MgZn2-type HfAl2 by optB86b-vdW => energy of formation -0.44 eV/atom
CdI2-type MnI2, using the Hubbard-U-corrected r2SCAN-rVV10 structure by PBE0 => calculated band gap 3.98 eV; vs measured: MnI2 (P-3m1): band gap = 4.4 eV (film, 1 layer, scanning tunnelling microscopy and spectroscopy)
ceria (CeO2) by r²SCAN, harmonic => highest phonon at Γ with LO-TO splitting 542 cm⁻¹; vs measured: zone-centre LO phonon = 597 cm⁻¹ (fluorite)
orthorhombic KCN [Pmmn, #59] by BEEF-vdW, Reuss's bound, as under hydrostatic pressure => bulk modulus 16 GPa; vs measured: KCN (cubic, Fm-3m): bulk modulus = 14.3 GPa (single crystal, 298 K, derived from single-crystal elastic constants)
Cs2PdSe8 [I41/acd] by DFT-r2SCAN => lattice constant a 15.216 Å, lattice constant c 13.153 Å
cubic SrCl2 by DFT (LDA) => TO phonon at Γ 155 cm⁻¹; vs measured: zone-centre TO phonon = 147 cm⁻¹ (fluorite)
β-PbO2 [P4_2/mnm, #136] by vdW-DF2 => calculated band gap 0.00 eV; vs measured: optical gap = 1.7 eV (β)
3R-ZrCl2 by SCAN => energy of formation -1.98 eV/atom; vs measured: ZrCl2 (phase not stated): formation enthalpy = -124.3 kcal/mol (298 K)